First-principles data

Q: What does GW (G₀W₀@PBE) give for ordered Sc0.5Al0.5N in P3m1, No. 156?
A: The calculated band gap is 4.30 eV.

Task: estimate the DFT-PBEsol result for ordered Ga0.5Al0.5P in P-4m2, No. 115.
Answer: shear modulus (Hill average) 49.16 GPa, Young's modulus (Hill average) 123.9 GPa, elastic constant C11 161.4 GPa, elastic constant C12 34.13 GPa and elastic constant C13 63.59 GPa

Q: What does DFT-PBEsol give for α-Sn in Fd-3m?
A: The volume is 35.0 Å³/atom.
In experiments on Sn (Fd-3m), the volume is 34.19 Å³/atom (diffraction).

Q: What does DFT (LDA) give for NaCl-type SnAs (uniaxial strain ε = -1% along [001])?
A: The density of states within about 0.2 eV of the Fermi level is 0.307 states/eV per atom and the mean Fermi velocity is 15.27 10⁵ m/s.

Task: estimate the DFT-PBEsol result for L12 Ni3Si (uniaxial strain ε = -1.6% along [111]).
Answer: lowest optical phonon at the zone centre (negative if imaginary) 208.1 cm⁻¹

Q: What does DFT-PBEsol give for B4 ZnO?
A: The mean electron mass is 0.13 m_e.
When it is measured, the electron mass is 0.28 m_e (wurtzite, isotropic).

Q: What does LAK give for zinc blende GaSb (biaxial ε∥ = -0.75%, (110) plane)?
A: The calculated smallest direct gap is 0.251 eV.
When unstrained GaSb (zincblende, F-43m) is measured, the band gap is 0.81 eV (4 K).

Q: What does DFT-PBEsol give for Lu in P63/mmc, No. 194 (uniaxial strain ε = +1% along [0001])?
A: The resistivity times mean free path, ρλ (in the basal plane) is 13.38 10⁻¹⁶ Ω m², the resistivity times mean free path, ρλ (along c) is 5.860 10⁻¹⁶ Ω m², the energy relative to the unstrained cell is 0.931 meV/atom and the uniaxial stress, positive in tension is 0.939 GPa.

Task: estimate the DFT-PBE result for AlB2-type YB2 (biaxial ε∥ = -3.6%, (0001) plane).
Answer: resistivity times mean free path, ρλ (in the basal plane) 8.757 10⁻¹⁶ Ω m², resistivity times mean free path, ρλ (along c) 13.86 10⁻¹⁶ Ω m², energy relative to the unstrained cell 39.24 meV/atom and mean in-plane stress, positive in tension -14.83 GPa

Task: estimate the DFT-PBE result for dolomite CaMgC2O6 in R-3, No. 148 (biaxial ε∥ = -1%, (0001) plane).
Answer: calculated band gap 5.07 eV

Q: What does DFT-PBE give for ordered Na1.75Li0.25O in P-43m, No. 215?
A: The volume is 13.9 Å³/atom.

Q: What does DFT-PBE give for rutile SnO2 in P42/mnm (at 8 GPa)?
A: The volume is 12.1 Å³/atom.
As measured, SnO2 (P42/mnm) at ambient pressure has a volume of 11.97 Å³/atom (diffraction).

Task: estimate the DFT (LDA) result for Cs2AgSbCl6 double perovskite.
Answer: calculated smallest direct gap 2.215 eV

Task: estimate the DFT-PBEsol result for YAlGe in I41md.
Answer: density 5.117 g/cm³, mean distance to the nearest neighbour 2.638 Å, lattice constant a 4.097 Å, lattice constant c 14.58 Å and mean distance from the Y site to its 12 nearest neighbours 3.154 Å

Q: What does DFT (r2SCAN) give for AlTaCN in P3m1, No. 156?
A: The density of states within about 0.2 eV of the Fermi level is 0.443 states/eV per atom and the mean Fermi velocity is 2.668 10⁵ m/s.

Task: estimate the DFT-PBEsol result for NaNbO2 in P63/mmc, No. 194.
Answer: volume 10.8 Å³/atom
As measured, it has a volume of 11.01 Å³/atom (diffraction).

Task: estimate the DFT-PBEsol result for 6H-SiC in P63mc (+3% uniaxial strain along [0001]).
Answer: mean transverse strain -0.245 %

Task: estimate the MACE-MPA-0 (machine-learned potential) result for TiRuNiAl in P4mm, No. 99.
Answer: energy of formation -0.65 eV/atom

Q: What does DFT (r2SCAN) give for TaRuGe in P4/nmm, No. 129 (remark: without LO-TO splitting)?
A: The top optical phonon is 270 cm-1.

Task: estimate the SevenNet-0 (machine-learned potential) result for AlN in F-43m.
Answer: bulk modulus 202 GPa
As measured, AlN (wurtzite, P63mc) has a bulk modulus of 210 GPa (300 K, adiabatic, derived from single-crystal stiffnesses).

Task: estimate the optB88-vdW result for hcp Sc in P63/mmc, No. 194 (remark: doubtful).
Answer: density of states within about 0.2 eV of the Fermi level 1.988 states/eV per atom

Task: estimate the DFT (r2SCAN) result for ordered Mo0.5W0.5N in P-6m2, No. 187.
Answer: energy of formation -0.30 eV/atom

Q: What does DFT-PBEsol give for RhGa3 in Pm-3m, No. 221 (same cell size and shape as RhAl3)?
A: The density of states within about 0.2 eV of the Fermi level is 0.528 states/eV per atom.

Task: estimate the DFT (LDA) result for CrB-type NbB.
Answer: volume 11.1 Å³/atom
As measured, NbB (Cmcm) has a volume of 11.39 Å³/atom (diffraction).